Calculated properties

DFT-PBEsol run on Al3NPAs (#156), -2.4% biaxial strain parallel to (0001), zero out-of-plane strain finished: energy relative to the unstrained cell = 13.06 meV/atom, mean in-plane stress, positive in tension = -5.161 GPa
TPSS run on AlGaIn2Se6 (#187) finished: formation energy = -0.51 eV/atom
PET-MAD-S 1.6 (machine-learned potential) run on GaGe11 (Cm) (remark: doubtful: it relaxed to a cell whose proportions differ from the given one's by over 8%) finished: formation energy = 0.34 eV/atom
DFT-r2SCAN run on germanium phosphide (GeP), isolated sheet, -1% equibiaxial in-plane strain finished: hole mass (harmonic mean over directions) = 0.663 m_e, energy relative to the unstrained cell = 2.471 meV/atom, mean in-plane stress, positive in tension = -1.136 N/m
GW (G0W0@PBE) run on zirconium titanate (ZrTiO4) (#119), under biaxial strain of -3% in the (001) plane finished: calculated band gap = 4.27 eV [observed: unstrained ZrTiO4 (alloy, Pbcn): band gap 3.65 eV (diffuse reflectance at room temperature)]
MACE-MPA-0 (machine-learned potential) run on Cu3Co (#187) finished: lowest optical phonon at the zone centre (negative if imaginary) = 75.43 cm⁻¹
DFT-PBE run on ZrHfSe6, isolated sheet (remark: doubtful) finished: electron affinity = 4.93 eV
HSEsol run on Y2Ti2O5S2 (I4/mmm), at 12 GPa finished: calculated smallest direct gap = 1.759 eV [observed: Y2Ti2O5S2 (I4/mmm) at ambient pressure: band gap 1.9 eV]
DFT-PBE run on Cd6S3Se2Te (#123), at 6 GPa (remark: doubtful) finished: density of states within about 0.4 eV of the Fermi level = 0.140 states/eV per atom
MACE-MPA-0 (machine-learned potential) run on Mn2SmSi2 (#139), under biaxial strain of -3% in the (001) plane (remark: without LO-TO splitting) finished: highest zone-center phonon = 360 cm-1
DFT-r2SCAN run on CsCl-type ruthenium aluminide, at 7.5 GPa finished: density of states within about 0.2 eV of the Fermi level = 0.716 states/eV per atom, mean Fermi velocity = 6.080 10⁵ m/s, Drude plasma energy (mean over directions) = 8.221 eV, resistivity times mean free path, ρλ (mean over directions) = 5.440 10⁻¹⁶ Ω m²
DFT-PBEsol run on PdPt3Co4 (#47) finished: density of states within about 0.2 eV of the Fermi level = 1.130 states/eV per atom, spin polarisation near the Fermi level = -64.45 %, largest spin moment on one atom = 1.831 μB
DFT (LDA) run on zinc phosphide (Zn3P2) (#224) (remark: doubtful) finished: density of states within about 0.2 eV of the Fermi level = 0.140 states/eV per atom
DFT-PBE run on Fe2LaB2 (#70) finished: largest spin moment on one atom = 0.030 μB
HSE03 run on pyrochlore lutetium titanate, at 8 GPa finished: calculated band gap = 3.99 eV
SevenNet-l3i5 (machine-learned potential) run on Fe8NbHf3 (#156), under uniaxial strain of +1.6% in the [0001] direction, other dimensions fixed finished: energy relative to the unstrained cell = 2.836 meV/atom, uniaxial stress, positive in tension = 4.028 GPa